Simulation summary

formula  symmetry  case  functional  remark  result  experiment
indium scandium nitride (InScN₂)  P3̄m1  in the unit cell of GaScN₂  r2SCAN+rVV10  -  harmonic mean of the directional hole effective masses 0.864 m_0; VRH shear modulus G 43.91 GPa; E_VRH 125.3 GPa; second-order elastic constant C11 333.0 GPa; second-order elastic constant C12 329.7 GPa  -
Ge₂S₃H₂  R3̄  (0001)-plane biaxial strain: +0.75%  SevenNet-l3i5+D3(BJ) (machine-learned potential)  doubtful: it relaxed to a cell whose proportions differ from the given one's by over 8%  energy difference ΔE with respect to the unstrained lattice 0.134 meV/atom; average of the two in-plane principal stresses (tension taken as positive) 0.138 GPa  -
kagome iron monogermanide  -  ε_[112̄0] = +2.4%, uniaxial  LDA  -  DOS near EF (about ±0.2 eV) 0.929 states/eV per atom; spin polarization near EF -64.30 %; maximum local spin moment 1.387 μ_B  unstrained FeGe (P6/mmm): ordered moment = 1.6 μB (single crystal, for Fe, 4.2 K, single-crystal neutron diffraction)
NiAs-type niobium(II) sulfide  P6₃/mmc  -  vdW-DF2  -  second-order elastic constant C13 106.3 GPa; second-order elastic constant C33 259.6 GPa; second-order elastic constant C44 128.5 GPa; ν (Hill average) 0.262; polycrystalline longitudinal sound velocity 6.338 km/s; transverse wave speed cT in a polycrystalline solid 3.598 km/s  -
zirconium titanium nickel silicide (ZrTi₂NiSi₄)  Pm  (001)-plane biaxial strain: -1.2%  PET-OMat-S (machine-learned potential)  -  mean atomic volume 15.6 A^3/atom  -
RhNiPt2Al4  Imm2  -2.4% uniaxial strain along [010]  MACE-MPA-0 (machine-learned potential)  doubtful: it relaxed to a cell whose proportions differ from the given one's by over 8%  energy difference ΔE with respect to the unstrained lattice 2.908 meV/atom; uniaxial stress (+ tensile, − compressive) -3.281 GPa  -
Sr₂HFBr₂  P4̄m2  -  HSE06  -  mass density 4.455 g/cm3; mean nearest-neighbour (NN) spacing 2.749 Å; cell parameter a 4.225 Å; c 7.413 Å; ⟨d⟩ from the Sr site to its 4 NNs 2.510 Å  -
Cu-Au-Sn compound Cu₂Au₃Sn  Cmmm  -  SCAN+rVV10  -  DOS near EF (about ±0.2 eV) 0.285 states/eV per atom  -
scandium bismuth selenide (Sc₅BiSe₄)  Immm  (001)-plane biaxial strain: +1%  optB88-vdW  -  DOS near EF (about ±0.2 eV) 0.596 states/eV per atom  -
SrPbMgH6  P3m1  -  PBEsol  -  mean atomic volume 11.8 A^3/atom  -
Ta-Fe-Co compound TaFeCo₄  F4̄3m  -  PET-OMat-S (machine-learned potential)  without LO-TO splitting  highest phonon wavenumber at q = 0 (without LO–TO splitting) 375 cm-1  -
open-framework elemental silicon (Si24)  Cmcm  ε_[001] = +0.8%, uniaxial  PBEsol  doubtful: the result may have an error that comes from the set-up or the analysis  effective mass of electrons 0.28 m_0  unstrained Si (Fd-3m): electron mass = 0.26 mₑ (a conductivity mass)